When β-indium(II) selenide (P63/mmc) (at 2 GPa) is calculated with r²SCAN+D3(BJ) (remark: without LO-TO splitting), the highest phonon wavenumber at q = 0 (without LO–TO splitting) is 238 cm-1. When InSe (P63/mmc) at ambient pressure is measured, the highest zone-centre phonon is 227 cm⁻¹ (micro-Raman at room temperature).

We ran SevenNet-l3i5 (machine-learned potential) on Rb2LaReN4 (I-4) (remark: doubtful: it relaxed to a cell whose proportions differ from the given one's by over 8%) and found that its formation energy per atom is -0.63 eV atom⁻¹.

We ran hybrid DFT (HSE06) on Ca4Ti3O10 (I4/mmm) (on the lattice of Ca4Zr3O10) and found that its theoretical minimum vertical band gap is 3.512 eV.

When tetragonal scheelite bismuth orthovanadate (I41/a) is calculated with hybrid DFT (HSE06), the theoretical VBM–CBM gap is 3.26 eV.

We ran r²SCAN+rVV10 on carbon diselenide (CSe2) (P42/mnm) (remark: without LO-TO splitting) and found that its highest phonon wavenumber at q = 0 (without LO–TO splitting) is 1299 cm-1.

When Cs2FeBrF6 (I4/mmm) (+2.4% uniaxial strain along [110]) is calculated with rMS-RPBEl, the magnetization M is 0.30 μB/atom.

We ran LDA+U on MnC2N2S2 (C2/m) (spins parallel) and found that its theoretical VBM–CBM gap is 1.84 eV. Experiment gives MnC2N2S2 (C2/m) a band gap of 4.2 eV (powder, diffuse reflectance).

When BeMn3Te4 (P-4m2) (+0.75% uniaxial strain along [110]) is calculated with hybrid DFT (HSE06), the theoretical VBM–CBM gap is 2.46 eV.

When B31 nickel monosilicide is calculated with DFT-LDA, the theoretical VBM–CBM gap is 0.00 eV. When it is measured, the band gap is 0 eV (a metal, no gap).

We ran HSE06+D3 on C6H4F8N2O6 (P-1) (at 0.5 GPa) and found that its theoretical VBM–CBM gap is 6.32 eV.

We ran BEEF-vdW on Sc6PSb5 (C2/m) (on the lattice of Sc6PAs5) and found that its density of states N(E) averaged over approximately EF ± 0.4 eV is 0.217 states/eV per atom.

When Ti6InGaN2 (P4/mmm) is calculated with DFT (PBEsol), the reflectivity at 589 nm is 55.16 %, the RI at 589 nm is 4.355, the imaginary refractive index (589 nm) is 3.190, the RI at 193 nm is 1.352 and the imaginary refractive index (193 nm) is 2.497.